First-principles data

Task: estimate the PBEsol+D3(BJ) result for PbFCl-type BaFI ([100] axis strained uniaxially by -0.8%) (remark: doubtful).
Answer: hole effective mass (harmonic mean over directions) 0.857 m_0

Q: What does GW (G₀W₀@PBE) give for SiGe (Cm) (remark: doubtful: the step to a band edge, which was taken from another method's bands, may not hold here)?
A: The calculated electronic band gap is 0.76 eV.
Experimentally, Si0.5Ge0.5 (alloy, amorphous) has an optical gap of 1.43 eV (film, hydrogenated a-Si,Ge:H, about 50 at.% Ge, magnetron sputtered, Tauc plot).

Task: estimate the DFT (LDA) result for L12 NiPt3 (remark: doubtful).
Answer: total magnetic moment per atom 0.26 μ_B/atom

Q: What does DFT (LDA) give for ordered In0.625Sc0.375N (P-4)?
A: The electron effective mass m* is 0.34 m_0.

Task: estimate the rSCAN result for the potassium lanthanum iridium oxide KLaIrO4 (I4mm) (remark: doubtful: it includes the strain energy of another functional's geometry).
Answer: formation energy from the elements -2.06 eV atom⁻¹

Q: What does WC give for BeCdNCl (P3m1) (remark: doubtful)?
A: The hole effective mass (harmonic mean over directions) is 0.443 m_0.

Task: estimate the Vashishta (force field) result for zinc-blende InP (F-43m) (-2.25% uniaxial strain along [110], other dimensions held).
Answer: strain energy per atom 4.819 meV atom⁻¹ and applied uniaxial stress (σ > 0 for tension) -2.759 GPa

Q: What does PET-MAD-S 1.6 (machine-learned potential) give for ordered Zr0.5Ti0.5N (P4/mmm) ([001] axis strained uniaxially by -1.5%) (remark: without LO-TO splitting)?
A: The highest-frequency Γ mode without LO–TO splitting is 574 cm-1.

Q: What does rev-vdW-DF2 give for Ge2SbGaTe5 (P3m1) (under biaxial strain of +1.5% in the (0001) plane)?
A: The lattice strain Δd/d0 of the (0001) planes is -1.764 %.

Task: estimate the EAM (force field) result for intermetallic Cu2Al3 (P-3m1).
Answer: average volume per atom 16.0 Å³/atom

Task: estimate the MACE-MPA-0 (machine-learned potential) result for ordered Si2.5Ge0.5C2 (I-4m2) (+1.5% uniaxial deformation along [001], cell otherwise fixed).
Answer: strain energy per atom 2.227 meV atom⁻¹ and applied uniaxial stress (σ > 0 for tension) 3.797 GPa

Task: estimate the rev-vdW-DF2 result for alpha-AuO2F6 (remark: doubtful: two programs disagree under rev-vdW-DF2).
Answer: average volume per atom 13.0 Å³/atom
Experimentally, it has a volume of 13.06 Å³/atom (diffraction).

Task: estimate the DFT-PBEsol result for Ti5CN4 (R-3m) (under biaxial strain of -3% in the (11-20) plane).
Answer: lattice strain Δd/d0 of the (11-20) planes 1.995 %

Q: What does DFT (r2SCAN) give for Mn5Pt2Pd3 (P2/m) (+3.6% biaxial strain in the (010) plane)?
A: The D(E) averaged from about 0.2 eV below to about 0.2 eV above EF is 0.316 states/eV per atom, the spin polarization around the Fermi energy is -16.67 % and the maximum local spin moment is 4.183 Bohr magnetons.

Task: estimate the PET-OMat-S+D3(BJ) (machine-learned potential) result for ordered Ga0.75Al0.25As (Pc).
Answer: energy relative to the ordered Pmm2 structure 0.009 meV atom⁻¹

Q: What does vdW-DF-cx give for the lithium cobalt manganese oxide Li2CoMn3O8 (R3m)?
A: The maximum local spin moment is 2.617 Bohr magnetons.

Task: estimate the DFT-PBEsol result for ordered NaTa0.5Nb0.5O3 (P4/mmm) (remark: doubtful).
Answer: hole effective mass (harmonic mean over directions) 1.637 m_0

Task: estimate the DFT-PBE result for the iron copper iridium selenide FeCuIr4Se8 (F-43m) ([001] axis strained uniaxially by +0.5%) (remark: not the ground state).
Answer: D(E) averaged from about 0.4 eV below to about 0.4 eV above EF 0.488 states/eV per atom, spin polarization around the Fermi energy -15.64 %, maximum local spin moment 3.004 Bohr magnetons, strain energy per atom 0.157 meV atom⁻¹ and applied uniaxial stress (σ > 0 for tension) 0.495 GPa

Q: What does DFT-PBEsol give for the cobalt silver germanide CoAgGe2 (Pmn21)?
A: The formation energy from the elements is 0.05 eV atom⁻¹.

Q: What does DFT-PBE give for ordered Ge0.75Si0.25O2 (P2) (under biaxial strain of -0.5% in the (001) plane)?
A: The strain energy per atom is 0.732 meV atom⁻¹ and the average of the two in-plane principal stresses (tension taken as positive) is -2.205 GPa.

Q: What does DFT-PBE give for PbSi5N8 (R-3m)?
A: The electron effective mass m* is 0.29 m_0.

Task: estimate the DFT-PBEsol result for alpha-salt of tartar.
Answer: average volume per atom 16.3 Å³/atom
Experiment gives K2CO3 (P21/c) a volume of 15.71 Å³/atom (diffraction).

Q: What does DFT-PBEsol give for ordered W0.75Mo0.25Ge0.25Si1.75 (Imm2) (under biaxial strain of -1.2% in the (001) plane)?
A: The lattice constant a is 4.496 angstrom, the b lattice parameter is 8.994 angstrom, the c is 7.904 angstrom, the density is 9.524 g/cm^3, the mean nearest-neighbour distance is 2.580 angstrom and the shortest W–X distance (X in the first shell) is 2.567 angstrom.

Q: What does SevenNet-l3i5 (machine-learned potential) give for Pb2TiHfO6 (P4/mmm)?
A: The formation energy from the elements is -2.41 eV atom⁻¹.

Task: estimate the DFT-PBE result for the lead copper hydride PbCuH4 (P4/mmm).
Answer: formation energy from the elements 0.53 eV atom⁻¹

Task: estimate the DFT-PBEsol result for the cobalt palladium boride Co3PdB2 (Fmm2).
Answer: lattice constant a 4.313 angstrom, b lattice parameter 7.196 angstrom, c 7.108 angstrom, density 9.177 g/cm^3, mean nearest-neighbour distance 2.143 angstrom and shortest Co–X distance (X in the first shell) 2.125 angstrom

Q: What does rev-vdW-DF2 give for ordered MoS0.25Te1.75 (P3m1) (under biaxial strain of -1.2% in the (0001) plane)?
A: The average volume per atom is 23.9 Å³/atom.

Q: What does DFT-PBE give for the lanthanum scandium aluminum oxide LaScAl2O6 (P4/mmm)?
A: The average volume per atom is 10.4 Å³/atom.

Task: estimate the HSE06@PBE result for ordered Na3.5Li0.5B2O5 (P1).
Answer: calculated electronic band gap 5.37 eV

Task: estimate the DFT (r2SCAN) result for ordered Ga0.2Al0.8As (Cm).
Answer: lattice constant a 13.31 angstrom, b lattice parameter 4.017 angstrom, c 9.829 angstrom, density 4.011 g/cm^3, mean nearest-neighbour distance 2.457 angstrom and angle β between the conventional lattice vectors a and c 119.5 deg

Task: estimate the DFT-PBEsol result for the lanthanum cobalt oxide La2CoO4 (I4/mmm) (under biaxial strain of -1% in the (001) plane).
Answer: total magnetic moment per atom 0.21 μ_B/atom

Q: What does PET-OMat-S+D3(BJ) (machine-learned potential) give for the zinc gallium aluminum oxide ZnGaAlO4 (Imma) (under biaxial strain of +3% in the (100) plane)?
A: The average volume per atom is 10.5 Å³/atom.